DFT results

Experiment gives undoped HfO2 (P21/c) a band gap of 5.9 eV. At the DFT-PBEsol level, Bi substituting for Hf in monoclinic HfO2 (P21/c) (1 in 8) shows a calculated width of the largest electronic gap close to EF of 3.149 eV and a calculated ε(lowest unoccupied) − ε(highest occupied) of 0.038 eV.
According to WC, the point defect Vac(P)^0 (site 5 of 5) in Ga3Al3P5As (P3m1) (36-atom cell) has a calculated width of the largest electronic gap close to EF of 0.316 eV and a calculated ε(lowest unoccupied) − ε(highest occupied) of 0.000 eV.
According to PBE+D3, a neutral Se vacancy (site 5 of 5) in TeSe5 (P1) (30-atom cell) (remark: doubtful) has a calculated width of the largest electronic gap close to EF of 0.320 eV and a calculated ε(lowest unoccupied) − ε(highest occupied) of 0.018 eV.
At the DFT (LDA) level, a two-dimensional (2D) nanosheet of Bi2InSbS2Te4 shows a calculated width of the largest electronic gap close to EF of 0.775 eV and a calculated ε(lowest unoccupied) − ε(highest occupied) of 0.775 eV.